Simulation summary

compound  space group  system  functional  remark  result  experiment
Cs1 F6 Rb2 Rh1  Fm3̄m, #225  -  r²SCAN  doubtful  conduction-band effective mass 1.71 mₑ  -
chalcopyrite AgGaTe₂  -  -  HSE  -  formation energy from the elements -0.4 eV/atom  formation enthalpy = -140.2 kJ/mol, or -0.3633 eV/atom
Ni7Pd2  P-62m  -  EAM (force field)  -  bulk modulus B_0 137 GPa  -
La1 N1 O2 Zr1  I2₁2₁2₁, #24  -  HSE06@PBE  -  calculated energy band gap 3.6 eV  La1 N1 O2 Zr1 (Pnma): band gap = 2.8 eV
Ba1 Bi2 Hf1 O6  R3, #146  +1.5% shear strain between [0001] and [1-100]  r²SCAN  doubtful  conduction-band effective mass 0.86 mₑ  -
KRuO3  P21/m  -  SevenNet-0 (machine-learned potential)  -  arithmetic mean of the Voigt and Reuss shear moduli 17.12 GPa; isotropic Young's modulus in the Voigt–Reuss–Hill (VRH) scheme 46.06 GPa; Poisson's ratio (Voigt–Reuss–Hill average) 0.345; isotropic aggregate V_P 4.154 km s⁻¹; polycrystalline transverse sound velocity 2.021 km s⁻¹; elastic-constant Debye temperature T_D 274.7 K  -
B1 C3 Hf4  Pm3̄m, #221  -  r²SCAN  -  density of states N(E) averaged over approximately E_F ± 0.2 eV 0.254 states/eV per atom  -
Hf4 Ir3 Pt4 Rh1 Zn4  P4̄3m, #215  -  MACE-MPA-0 (machine-learned potential)  -  formation energy from the elements -0.8 eV/atom  -
Mg4SnSe5  R-3m  -  r²SCAN  -  calculated minimum vertical band gap 1.887 eV  -
Ge1 P1  Cmc2₁, #36  -  SevenNet-0+D3(BJ) (machine-learned potential)  doubtful: it relaxed to a cell whose proportions differ from the given one's by over 8%  formation energy from the elements 0.0 eV/atom  Ge1 P1 (C2/m): formation enthalpy = -21 kJ/mol, or -0.109 eV/atom (298.15 K)
Mg3 Se2 Sn1 Te2  P4/mmm, #123  -  PET-OMAD-S (machine-learned potential)  -  formation energy from the elements -0.8 eV/atom  -
As1 Se1 U1  P4/nmm, #129  -  PET-OMat-S (machine-learned potential)  -  average volume per atom 22 Å³ per atom  volume = 22.11 Å³/atom (diffraction)
Ag2 Ge1 S3  Cc, #9  -  r²SCAN+rVV10  doubtful: it includes the strain energy of another functional's geometry  formation energy from the elements -0.3 eV/atom  Ag2 Ge1 S3 (Cmc21): formation enthalpy = -198 kJ/mol (298 K, EMF)
In3AlSb4  Amm2  -  r²SCAN  -  mass per unit volume 5.290 g/cm3; average nearest-neighbor distance ⟨d_NN⟩ 2.757 Å; lattice parameter a 4.570 Å; unit-cell parameter b 9.137 Å; unit cell dimension c 12.91 Å; mean distance between the indium site and the 4 closest atoms 2.824 Å  -
Cu3 Na1 S2  R3̄m, #166  -  PET-OMat-S (machine-learned potential)  -  lowest q = 0 optical phonon frequency ν_opt (minus sign if imaginary) 40.42 1/cm  -
Cd3 V1  Pm3̄m, #221  on the lattice of NbCd3  r²SCAN  -  elastic-constant Debye temperature T_D 221.6 K  -